Computed values

formula, space group, system, theory, result, experiment
MgI2, R-3m, -2.4% equibiaxial strain in (0001), PBE+D3(BJ), lattice constant a 4.025 Å; lattice constant c 20.81 Å; density 4.746 g/cm³; mean distance to the nearest neighbour 2.886 Å; shortest distance from I to its first shell of neighbours 2.886 Å; longest distance from I to its first shell of neighbours 2.886 Å, unstrained MgI2 (P-3m1): density = 4.43 g/cm³ (observed density)
ordered Hg0.5Mg0.5S, P3m1, -, PBE, lattice constant a 4.147 Å; lattice constant c 6.708 Å; density 4.804 g/cm³; mean distance to the nearest neighbour 2.505 Å; shortest distance from Mg to its first shell of neighbours 2.476 Å; longest distance from Mg to its first shell of neighbours 2.493 Å, -
ordered Sn0.25Si0.75, Fmm2, uniaxial strain ∥ [001]: +2%, PBEsol, lattice constant a 4.005 Å; lattice constant b 9.524 Å; lattice constant c 10.37 Å; density 3.409 g/cm³; mean distance to the nearest neighbour 2.422 Å; shortest distance from Sn to its first shell of neighbours 2.559 Å, -
V3Au2Zn, I-42d, -, PBE, lattice constant a 8.164 Å; lattice constant c 12.05 Å, -
FePtNi6, Pmm2, -, PBEsol, lattice constant a 4.078 Å; lattice constant b 5.034 Å; lattice constant c 4.347 Å; density 11.22 g/cm³; mean distance to the nearest neighbour 2.471 Å; shortest distance from Ni to its first shell of neighbours 2.448 Å, -
Ba2CoSi3, Fddd, -, PBE, lattice constant a 8.266 Å; lattice constant b 14.33 Å; lattice constant c 20.20 Å, -
LiCrPBr, P3m1, +1.5% equibiaxial strain in (0001), PBEsol, lattice constant a 3.572 Å; lattice constant c 6.410 Å; density 3.981 g/cm³; mean distance to the nearest neighbour 2.521 Å; shortest distance from Li to its first shell of neighbours 2.614 Å; longest distance from Li to its first shell of neighbours 2.775 Å, -
TaWSe4, P-6m2, -, PBE+D3(BJ), lattice constant a 3.353 Å; lattice constant c 12.69 Å; density 9.146 g/cm³; mean distance to the nearest neighbour 2.565 Å; shortest distance from Se to its first shell of neighbours 2.549 Å; longest distance from Se to its first shell of neighbours 2.581 Å, "W0.50Ta0.50Se2 (alloy, CdCl2 type, R-3m): density = 8.999 g/cm³ (powder, X-ray density)"
Sr3Ni2WO9, P-3m1, -, PBE+U, lattice constant a 5.575 Å; lattice constant c 6.926 Å, -
CaCu5, P6/mmm, -0.5% biaxial strain in the (11-20) plane, PBEsol, lattice constant a 4.999 Å; lattice constant c 3.960 Å; density 6.895 g/cm³; mean distance to the nearest neighbour 2.522 Å; shortest distance from Cu to its first shell of neighbours 2.446 Å; longest distance from Cu to its first shell of neighbours 2.520 Å, "unstrained CaCu5 (Zn5Ca type, P6/mmm): a = 5.1, c = 4.08 Å"
CdZnSSe, R3m, -, PBEsol, lattice constant a 4.016 Å; lattice constant c 20.13 Å; density 5.119 g/cm³; mean distance to the nearest neighbour 2.438 Å; shortest distance from Zn to its first shell of neighbours 2.409 Å; longest distance from Zn to its first shell of neighbours 2.430 Å, -
HfZrTi2O8, Pm, -, PBEsol, lattice constant a 5.260 Å; lattice constant b 3.362 Å; lattice constant c 7.427 Å; density 6.432 g/cm³; mean distance to the nearest neighbour 1.977 Å; β of the conventional cell 104.1 °, -
LaBiS2Cl2, R3m, at 6 GPa, PBE, lattice constant a 4.677 Å; lattice constant c 23.52 Å; density 5.398 g/cm³; mean distance to the nearest neighbour 2.785 Å; mean distance from the Bi site to its 8 nearest neighbours 2.913 Å, -
Zn2SnGeN4, Pc, -, PBE, lattice constant a 5.393 Å; lattice constant b 5.713 Å; lattice constant c 8.549 Å; density 6.138 g/cm³; mean distance to the nearest neighbour 1.951 Å; β of the conventional cell 129.0 °, -
MgZnO2, P3m1, +2.4% biaxial strain in the (0001) plane, PBE, lattice constant a 3.379 Å; lattice constant c 5.064 Å; density 4.035 g/cm³; mean distance to the nearest neighbour 2.014 Å; shortest distance from Mg to its first shell of neighbours 2.009 Å; longest distance from Mg to its first shell of neighbours 2.016 Å, -
TiWO4, Cmmm, -2.4% equibiaxial strain in (001), PBE, lattice constant a 6.515 Å; lattice constant b 6.751 Å; lattice constant c 2.936 Å; density 7.603 g/cm³; mean distance to the nearest neighbour 1.961 Å; shortest distance from W to its first shell of neighbours 1.943 Å, -
KBiHf2Se6, P4/mmm, -, PBE, lattice constant a 5.279 Å; lattice constant c 10.19 Å; density 6.310 g/cm³; mean distance to the nearest neighbour 2.788 Å, -
cubic Laves phase LaNi2, -, +0.5% equibiaxial strain in (111), PBE, lattice constant a 7.387 Å; density 8.445 g/cm³; mean distance to the nearest neighbour 2.750 Å; shortest distance from La to its first shell of neighbours 3.043 Å; longest distance from La to its first shell of neighbours 3.201 Å; strain normal to the (111) plane -0.520 %, unstrained LaNi2 (Fd-3m): a = 7.312 Å (diffraction)
ZrTa4C5, C2/m, -2.4% equibiaxial strain in (001), PBE, lattice constant a 10.35 Å; lattice constant b 3.118 Å; lattice constant c 7.901 Å; density 13.05 g/cm³; mean distance to the nearest neighbour 2.207 Å; shortest distance from Zr to its first shell of neighbours 2.263 Å, -
Ni3Al4, C2/m, -, PBE, lattice constant a 11.41 Å; lattice constant b 3.883 Å; lattice constant c 4.800 Å; density 4.657 g/cm³; mean distance to the nearest neighbour 2.417 Å; β of the conventional cell 107.7 °, -
NaBiHf2O6, P4/mmm, pressure: 5 GPa, r²SCAN, lattice constant a 4.019 Å; lattice constant c 8.126 Å; density 8.667 g/cm³; mean distance to the nearest neighbour 2.171 Å; shortest distance from Hf to its first shell of neighbours 2.003 Å; longest distance from Hf to its first shell of neighbours 2.060 Å, -
simple cubic Sb, -, -, PBEsol, lattice constant a 3.068 Å; density 7.003 g/cm³; mean distance to the nearest neighbour 3.068 Å, "a = 3.16 Å (diffraction); Sb (rhombohedral, R-3m): density = 6.7 g/cm³ (293 K)"
LaYO3, P-3m1, +1.5% equibiaxial strain in (0001), PBEsol, lattice constant a 3.833 Å; lattice constant c 11.61 Å; density 6.201 g/cm³; mean distance to the nearest neighbour 2.336 Å; shortest distance from O to its first shell of neighbours 2.219 Å; longest distance from O to its first shell of neighbours 3.104 Å, -
δ-NbN, -, pressure: 2.5 GPa, PBE, lattice constant a 4.411 Å; density 8.275 g/cm³; mean distance to the nearest neighbour 2.205 Å; shortest distance from N to its first shell of neighbours 2.205 Å; longest distance from N to its first shell of neighbours 2.205 Å; change in volume -0.797 %, "NbN (NaCl type, Fm-3m) at ambient pressure: a = 4.392 Å; NbN (fcc, Fm-3m) at ambient pressure: density = 8.47 g/cm³"